{"compound": "monoclinic Pd₃PtSi₄", "space_group": "Pm, monoclinic", "method": "HISS", "theoretical band gap [eV]": 0.00}
{"compound": "tetragonal CuGaO₃SSr₂", "space_group": "P4/nmm, tetragonal", "method": "PBEsol", "theoretical band gap [eV]": 0.78, "measured": "band gap = 2.43 eV (powder, diffuse reflectance)"}
{"compound": "orthorhombic GaIr₂Ni₅(110)", "space_group": "Fmmm, orthorhombic", "system": "6.3 Å film", "method": "HSE06", "theoretical band gap [eV]": 0.00}
{"compound": "rhombohedral HISeZr", "space_group": "R3m, rhombohedral", "method": "HSE06+D3(BJ)", "theoretical band gap [eV]": 2.26}
{"compound": "trigonal BiIn₂NiPd", "space_group": "P3m1, trigonal", "method": "HSE06", "theoretical band gap [eV]": 0.00}
{"compound": "marcasite-type OsTe₂", "method": "HSE06", "theoretical band gap [eV]": 1.16}
{"compound": "cubic AlRhRuTi(110)", "space_group": "F4̄3m, cubic", "system": "6.4 Å film", "method": "HSE06", "theoretical band gap [eV]": 0.00}
{"compound": "orthorhombic AlMg₂NaS₂Se₂", "space_group": "Fmm2, orthorhombic", "method": "r2SCAN", "theoretical band gap [eV]": 3.48}
{"compound": "orthorhombic ordered Ba₂.₅Sr₀.₅TaN₃", "space_group": "Amm2, orthorhombic", "method": "GW (G0W0 from r²SCAN)", "theoretical band gap [eV]": 1.27}
{"compound": "LaIrIn2", "space_group": "Cmcm", "system": "(010) surface, 15.3 Å film", "method": "HSE06", "theoretical band gap [eV]": 0.00}
{"compound": "hexagonal MgPtSn", "space_group": "P6̄2m, hexagonal", "method": "HSE06", "theoretical band gap [eV]": 0.00}
{"compound": "HgZn2SSe2", "space_group": "Cm", "method": "WC", "theoretical band gap [eV]": 0.50}
{"compound": "tetragonal Ga₃Hf₄V(100)", "space_group": "I4/mcm, tetragonal", "system": "10.4 Å film", "method": "HSE06", "theoretical band gap [eV]": 0.00}
{"compound": "orthorhombic MoNi₄Ru₆Ta₅", "space_group": "Fmm2, orthorhombic", "method": "HSE06", "theoretical band gap [eV]": 0.00}
{"compound": "InSn", "space_group": "I41/amd", "system": "(110) surface, 3.4 Å film", "method": "PBEsol", "theoretical band gap [eV]": 0.00, "measured": "bulk InSn (phase not stated): band gap = 0 eV (a metal, no gap)"}
{"compound": "orthorhombic O₃VZn(010)", "space_group": "Cmcm, orthorhombic", "system": "15.2 Å film", "method": "r²SCAN+rVV10", "theoretical band gap [eV]": 1.32}
{"compound": "cubic CIn₂Ni₆(111)", "space_group": "Fm3̄m, cubic", "system": "8.6 Å film", "method": "HISS", "theoretical band gap [eV]": 0.00}
{"compound": "tetragonal Cl₅Cs₂NbSe(100)", "space_group": "I4mm, tetragonal", "system": "3.6 Å film", "method": "HSE12", "theoretical band gap [eV]": 3.31}
{"compound": "tetragonal CuGe₂PdSr(100)", "space_group": "I4̄m2, tetragonal", "system": "6.5 Å film", "method": "LDA", "theoretical band gap [eV]": 0.00}
{"compound": "orthorhombic ordered Mg₀.₅Hg₀.₅Te(100)", "space_group": "Pmn2₁, orthorhombic", "system": "11.5 Å film", "method": "SCAN+rVV10", "theoretical band gap [eV]": 1.42}
{"compound": "Ti2SnN", "system": "(11-20) film, about 8 Å thick (on the ordered crystal's own axes)", "method": "r2SCAN", "theoretical band gap [eV]": 0.00}
{"compound": "tetragonal ClF₅Pb₂", "space_group": "I4mm, tetragonal", "method": "MGGAC", "theoretical band gap [eV]": 2.82}
{"compound": "orthorhombic Al₂Ru", "space_group": "Fddd, orthorhombic", "method": "HSE12s", "theoretical band gap [eV]": 0.51, "measured": "band gap = 0.3 eV (polycrystal, 95% dense, Arrhenius fit of resistivity above 500 K)"}
{"compound": "monoclinic AgCuPd₄Sn₈", "space_group": "C2/m, monoclinic", "method": "BLYP", "theoretical band gap [eV]": 0.00}
{"compound": "Ba2LuInO5", "space_group": "Cm", "method": "DD-RSH-CAM", "theoretical band gap [eV]": 5.30}
{"compound": "Sb2Te3", "space_group": "P-3m1", "system": "sheet, 1 layer", "method": "optB88-vdW", "theoretical band gap [eV]": 0.73, "measured": "bulk Sb2Te3 (phase not stated): band gap = 0.3 eV (thermal gap, slowly crystallized samples; zero gap also reported)"}
{"compound": "Ni₂Si", "system": "thin film exposing the (100) face, about 8 Å thick, with Pd for the outermost Ni", "method": "PBEsol+DMFT", "theoretical band gap [eV]": 0.00}
{"compound": "orthorhombic Ag₅MgPd₆", "space_group": "Cmmm, orthorhombic", "method": "PBEsol", "theoretical band gap [eV]": 0.00}
{"compound": "hexagonal In₂Mg₆Zn(101̄0)", "space_group": "P6̄2m, hexagonal", "system": "21.0 Å film", "method": "mBEEF", "theoretical band gap [eV]": 0.00}
{"compound": "hexagonal Al₃Ga₂Mg₃Pd", "space_group": "P6̄2m, hexagonal", "method": "HSE06", "theoretical band gap [eV]": 0.00}
{"compound": "hexagonal CuMoNi(112̄0)", "space_group": "P6̄m2, hexagonal", "system": "6.1 Å film", "method": "HSE06", "theoretical band gap [eV]": 0.00}
{"compound": "tetragonal ordered AgCl₀.₅I₀.₅", "space_group": "I4̄2d, tetragonal", "method": "HSE06", "theoretical band gap [eV]": 2.48}